MS1 predicts that zinc metasilicate [Ibam] (remark: doubtful: a label or description may not fit the structure that was computed) has a volume of 14.1 Å³ per atom. Measurements on ZnSiO3 (C2/c) find a volume of 11.05 Å³/atom (diffraction).

r²SCAN+SOC gives Hf₄Si₂GeZn [P6̄m2] a density of states within about 0.2 eV of the Fermi level of 0.531 states/eV per atom.

DFT (PBEsol) predicts that Ti₂W₂Co₂NiPt [Cmmm] has a formation energy of -0.23 eV per atom.

SevenNet-l3i5 (machine-learned potential) predicts that Nb₂Ni [P4/nmm] has a lowest optical phonon at the zone centre (negative if imaginary) of 77.77 cm⁻¹.